Calculated properties

Q: What does SevenNet-0 (machine-learned potential) give for Co3 Ni2 Pd1 Pt2 (Pmmm, orthorhombic)?
A: The volume per atom is 13 Å³ per atom.

Task: estimate the OFR2 result for Cu1 F6 Li1 Na1 (P-31c, trigonal) (remark: doubtful: the average over energy may be far from the value at the Fermi level itself, and can even change the other way).
Answer: near-Fermi-level density of states (DOS, window half-width ≈ 0.4 eV) 0.319 states/eV per atom

Q: What does LDA+SOC give for As2 S1 Se2 (C2/m, monoclinic) (under an applied pressure of 2 GPa)?
A: The computed band gap is 0.5 eV.
As measured, As2 S1 Se2 (amorphous) at ambient pressure has an optical gap of 1.62 eV (298 K, glass; edge at 15% transmission, 0.178 cm thick (absorption about 8 cm-1), optical transmission).

Task: estimate the GW (G₀W₀@HSE06) result for C1 F1 Sr1 (C2/m, monoclinic) ((001) biaxial strain, ε = -3%).
Answer: computed band gap 6.8 eV

Q: What does BLYP give for MnAl (manganese aluminum) (P4/mmm, tetragonal) (ε = +3% along [110], all other strain components zero)?
A: The magnetization M is 1.1 μB/atom.

Task: estimate the PBEsol+DMFT result for O6 Ru1 Sr2 Zn1 (I4/m, tetragonal).
Answer: computed band gap 0.0 eV

Q: What does r²SCAN give for C1 Si6 Sn3 (Imm2, orthorhombic) ((001) biaxial strain, ε = +0.5%)?
A: The volume per atom is 22 Å³ per atom.

Q: What does r²SCAN give for NiAl (nickel monoaluminide) (Pmmn, orthorhombic)?
A: The volume per atom is 12 Å³ per atom.
Experiment gives NiAl (Pm-3m) a volume of 11.96 Å³/atom (diffraction).

Q: What does GGA-PBEsol give for Ca2 Ni11 Pd1 V2 (I4/mmm, tetragonal) (under an applied pressure of 6 GPa)?
A: The volume per atom is 12 Å³ per atom.

Task: estimate the GGA-PBEsol result for Al3 As3 Ga4 N4 (Imm2, orthorhombic).
Answer: computed band gap 0.0 eV

Q: What does GGA-PBEsol give for LuNbN2 (P63/mmc)?
A: The enthalpy of formation is -1.7 eV per atom.

Q: What does r²SCAN give for Li4 O4 Rh1 (I4/m, tetragonal)?
A: The enthalpy of formation is -1.6 eV per atom.

Task: estimate the rev-vdW-DF2 result for Bi1 S4 Sb1 (P1, triclinic) (P1 site ordering, fraction of unlike pairs = 60%).
Answer: volume per atom 24 Å³ per atom

Task: estimate the GW (G₀W₀@r²SCAN) result for Sn3Ge3Se5Te (P4mm) (-0.8% biaxial strain in the (001) plane).
Answer: computed minimum vertical band gap 0.442 eV

Task: estimate the r²SCAN result for ordered Hf0.25Zr0.75O2 (I-42m, tetragonal) ((100) biaxial strain, ε = +0.75%).
Answer: median of the optical transition energies 8.772 eV, strain energy E_s 1.412 meV atom⁻¹ and mean in-plane stress (negative in compression) 3.045 GPa

Q: What does r²SCAN give for Fe1 O6 Sr2 Zn1 (Fm-3m, cubic) (under an applied pressure of 6 GPa)?
A: The volume per atom is 11 Å³ per atom.

Task: estimate the GGA-PBEsol result for Cr2AuSe4 (Fd-3m) (spins up-up-down-down).
Answer: largest on-site spin moment 2.537 Bohr magnetons, E − E(FM start) 107.9 meV per Cr atom and near-Fermi-level density of states (DOS, window half-width ≈ 0.4 eV) 0.510 states/eV per atom

Q: What does MACE-MPA-0 (machine-learned potential) give for IrCoGe2Si2 (R-3m) (remark: without LO-TO splitting)?
A: The highest phonon wavenumber at q = 0 (without LO–TO splitting) is 294 cm-1.

Q: What does SCAN0 give for ordered AlP0.875As0.125 (Fmm2, orthorhombic) (cell parameters taken from Ga8P7As)?
A: The computed band gap is 3.1 eV.

Q: What does PET-MAD-S 1.6 (machine-learned potential) give for Cs1 F2 I1 (P63/mmc, hexagonal)?
A: The enthalpy of formation is -2.1 eV per atom.

Task: estimate the GGA-PBEsol result for rock-salt RbF (Fm-3m) (+2% uniaxial strain along [110]).
Answer: static dielectric constant ε_0 7
Measurements on unstrained RbF (Fm-3m) find a static permittivity of 6.48 (290 K).

Task: estimate the r²SCAN result for Co3 Ni2 Pt1 (P3m1, trigonal).
Answer: magnetization M 1.2 μB/atom

Q: What does GGA-PBEsol give for Au2 Cd1 Ge1 S4 (Pmn21, orthorhombic) ((100) biaxial strain, ε = +1.6%)?
A: The strain energy E_s is 1.736 meV atom⁻¹ and the mean in-plane stress (negative in compression) is 0.839 GPa.

Q: What does HSE06+D3 give for C5H5ClIN (P21/m, monoclinic) (-2.25% [001] uniaxial strain)?
A: The computed band gap is 3.1 eV.